* Mg6GaO8 (Fm-3m): r²SCAN, at 300 K with vibrations vibrationally corrected r²SCAN volume at room temperature 10.04 Å³ per atom
* Pr3Tm (Pm-3m): r²SCAN, at 300 K with vibrations vibrationally corrected r²SCAN volume at room temperature 35.06 Å³ per atom
* KNa4Ca4V4O16F (I-4): r²SCAN, at 300 K with vibrations vibrationally corrected r²SCAN volume at room temperature 13.80 Å³ per atom
* NaLiN2 (Pnma): r²SCAN, at 300 K with vibrations vibrationally corrected r²SCAN volume at room temperature 11.54 Å³ per atom
* MoBO3 (R-3c): r²SCAN, at 300 K with vibrations vibrationally corrected r²SCAN volume at room temperature 10.10 Å³ per atom
* KSrBi (Pnma): r²SCAN, at 300 K with vibrations vibrationally corrected r²SCAN volume at room temperature 42.85 Å³ per atom
* ordered In0.2Al0.8N (P21): r²SCAN+rVV10, at 300 K with vibrations vibrationally corrected r²SCAN volume at room temperature 11.33 Å³ per atom
* beryllium silicate (Pc): r²SCAN, at 300 K with vibrations vibrationally corrected r²SCAN volume at room temperature 8.81 Å³ per atom [observed: Be2SiO4 (R-3): volume 8.85 Å³/atom (diffraction)]
* YTa3O9 (P21/m): r²SCAN, at 300 K with vibrations vibrationally corrected r²SCAN volume at room temperature 12.49 Å³ per atom
* LiHf2N3 (Immm): r²SCAN, at 300 K with vibrations vibrationally corrected r²SCAN volume at room temperature 11.45 Å³ per atom
* Na6ZnO4 (P63mc): r²SCAN, at 300 K with vibrations vibrationally corrected r²SCAN volume at room temperature 13.25 Å³ per atom
* Ca2Al3O6 (I-43m): r²SCAN, at 300 K with vibrations vibrationally corrected r²SCAN volume at room temperature 16.64 Å³ per atom
* LaScSe3 (Pnma): r²SCAN, at 300 K with vibrations vibrationally corrected r²SCAN volume at room temperature 26.24 Å³ per atom
* cadmium thioaluminate (Cmcm): r²SCAN, at 300 K with vibrations vibrationally corrected r²SCAN volume at room temperature 23.74 Å³ per atom [observed: CdAl2S4 (I-4): volume 22.82 Å³/atom (diffraction)]
* aluminum arsenate (I41md): r²SCAN, at 300 K with vibrations vibrationally corrected r²SCAN volume at room temperature 9.07 Å³ per atom [observed: AlAsO4 (P3121): volume 13.61 Å³/atom (173 K, diffraction)]
* Li4Nd3Ge4 (Immm): r²SCAN, at 300 K with vibrations vibrationally corrected r²SCAN volume at room temperature 20.59 Å³ per atom [observed: volume 19.98 Å³/atom (200 K, diffraction)]
* AlTiSbO6 (P42nm): r²SCAN, at 300 K with vibrations vibrationally corrected r²SCAN volume at room temperature 10.38 Å³ per atom
* PtHfO4 (Pmn21): r²SCAN, at 300 K with vibrations vibrationally corrected r²SCAN volume at room temperature 11.74 Å³ per atom
* Cu3As (Pmmn): r²SCAN, at 300 K with vibrations vibrationally corrected r²SCAN volume at room temperature 13.12 Å³ per atom [observed: Cu3As (P-3c1): volume 13.48 Å³/atom (diffraction)]
* calcium metagermanate (I41/a): r²SCAN, at 300 K with vibrations vibrationally corrected r²SCAN volume at room temperature 12.26 Å³ per atom [observed: CaGeO3 (Pnma): volume 10.32 Å³/atom (diffraction)]
* ScSbO4 (I41md): r²SCAN, at 300 K with vibrations vibrationally corrected r²SCAN volume at room temperature 11.94 Å³ per atom
* LaSbSiO6 (P-6c2): r²SCAN, at 300 K with vibrations vibrationally corrected r²SCAN volume at room temperature 12.72 Å³ per atom
* Hf3Ir4Al (P4/mmm): r²SCAN, at 300 K with vibrations vibrationally corrected r²SCAN volume at room temperature 16.48 Å³ per atom
* Ta3V3C (I41/amd): r²SCAN, at 300 K with vibrations vibrationally corrected r²SCAN volume at room temperature 14.48 Å³ per atom